Computed values

PbGe2SiO8 in Cmm2 | DFT-PBEsol | K0: 212 GPa
SnGe5Se2Te4 in Cm, #8, +1% uniaxial strain along [001] | HSE06@PBE | theoretical VBM–CBM gap: 0.7 eV
beta-Ge3N4 in P63/m | HSE06@PBE | theoretical VBM–CBM gap: 3.6 eV
Ge2Sb2Se2Te3 in Cm, #8, +1.5% uniaxial strain along [100] | DFT-PBEsol (remark: doubtful: the gap is so narrow that the bands may be crossed or inverted) | theoretical min. direct gap: 0.165 eV
TiZr2Al in R-3m, #166, +0.8% uniaxial strain along [11-20] | DFT-PBE | average Poisson strain: -0.300 %
Cd2MnO4 in Fmmm, #69, on the lattice of Pb2MnO4 | DFT-PBE (remark: doubtful) | density of states N(E) averaged over approximately EF ± 0.4 eV: 0.082 states/eV per atom
HfTa2C3 in C2/m, #12, +3% uniaxial strain along [010], other dimensions held | PET-OMat-S (machine-learned potential) | ΔE vs. the undeformed cell: 16.13 meV per atom | σ_uniaxial (tensile > 0): 14.45 GPa
TaNb4N5 in P-6m2, #187, +1.2% biaxial strain in the (11-20) plane | DFT-PBE | density of states N(E) averaged over approximately EF ± 0.2 eV: 0.087 states/eV per atom
wurtzite HgTe | PBE+D3 | stiffness matrix element C44: 9.27 GPa | polycrystalline Poisson's ratio ν (Hill average): 0.374 | longitudinal sound velocity vl (polycrystalline): 2.638 km s⁻¹ | polycrystalline transverse sound velocity: 1.182 km s⁻¹ | Debye characteristic temperature from elastic data: 120.7 K [experiment: HgTe (F-43m): Poisson's ratio 0.344 (isotropic average of measured elastic constants), longitudinal speed of sound 2.76 km/s (298 K), Debye temperature 147 K]
TaWCN in Pmm2, #25 | MACE-MPA-0 (machine-learned potential) | Voigt–Reuss–Hill shear modulus: 141.2 GPa | Young's modulus (Voigt–Reuss–Hill average): 374.6 GPa | polycrystalline Poisson's ratio ν (Hill average): 0.326 | longitudinal sound velocity vl (polycrystalline): 5.989 km s⁻¹ | polycrystalline transverse sound velocity: 3.041 km s⁻¹ | Debye characteristic temperature from elastic data: 461.6 K
Mg2HgS2Se in Cm, #8 | DFT (r2SCAN) (remark: without LO-TO splitting) | highest phonon wavenumber at q = 0 (without LO–TO splitting): 352 cm^-1
Sr2ZrSnO6 in C2/m, #12, -0.75% biaxial strain in the (001) plane | SevenNet-0 (machine-learned potential) | average volume per atom: 14 A^3/atom
MgLa2O4 in I4/mmm, #139 | hybrid DFT (HSE06) | theoretical VBM–CBM gap: 3.9 eV
CaZn3O4 in Amm2, #38, -1% biaxial strain in the (010) plane | mBJ | average electron effective mass: 0.41 m_0
InScN2 in Cm, on the lattice of InGaN2 | r2SCAN0 | theoretical min. direct gap: 4.091 eV
In4GaP3As2 in R3m, +2.4% biaxial strain in the (0001) plane, other dimensions held | PBE+D3 | ΔE vs. the undeformed cell: 12.75 meV per atom | mean in-plane stress σ∥ (positive = tensile): 3.032 GPa
In2AlN3 in P3m1, #156 | hybrid DFT (HSE06) | theoretical VBM–CBM gap: 1.3 eV
BaSb2O6 in P-31m, #162, -1.2% biaxial strain in the (11-20) plane | DFT-PBEsol | a-axis length: 5.300 Å | cell parameter along the c axis: 5.681 Å | mass density: 5.669 g cm⁻³ | ⟨dNN⟩: 2.077 Å | minimum distance from Ba to its nearest neighbors: 2.666 Å | first-shell Ba bond distance (max.): 2.669 Å [experiment: unstrained BaSb2O6 (P-31m): a = 5.304, c = 5.76 Å (294 K, diffraction)]
PtAu7 in Fm-3m, #225 | EAM (force field) | average volume per atom: 17 A^3/atom
TiWO5 in I4mm, #107 | DFT (r2SCAN) | average volume per atom: 17 A^3/atom
SnSiC2 in P3m1, #156, -1.5% biaxial strain in the (0001) plane | DFT-PBEsol | strain perpendicular to the (0001) plane: 0.437 %
SbTaC2 in P3m1 | DFT-PBE | density of states N(E) averaged over approximately EF ± 0.2 eV: 0.439 states/eV per atom
alpha-Ga2O3 in R-3c, +2% biaxial strain in the (0001) plane | GFN1-xTB (tight binding) | ΔE vs. the undeformed cell: 7.469 meV per atom | mean in-plane stress σ∥ (positive = tensile): 5.564 GPa
LaAlO3 in Imma, -3% biaxial strain in the (001) plane | DFT-PBEsol (remark: doubtful) | hole effective mass mh* harmonically averaged over directions: 0.947 m_0